ReMnAl2Pb2 in P-4m2 | PBE | net magnetic moment: 0.5 μB/atom
PtGe in P63mc | MS2 (remark: doubtful: it includes the strain energy of another functional's geometry) | formation energy: -0.1 eV/atom; vs measured: PtGe (Pnma): formation enthalpy -91 kJ/mol (by direct synthesis calorimetry)
Co3ZnN in Pm-3m, spins ferromagnetic | PBE | density of states within about 0.4 eV of the Fermi level: 0.926 states/eV per atom | spin polarisation near the Fermi level: -39.05 % | largest spin moment on one atom: 0.946 μB
Mn5O8 in C2/m, uniaxial [010] strain of -3.6% | PBEsol (remark: doubtful: this method may have relaxed the cell to another structure than the given one) | energy relative to the unstrained cell: 11.34 meV/atom | uniaxial stress, positive in tension: -9.805 GPa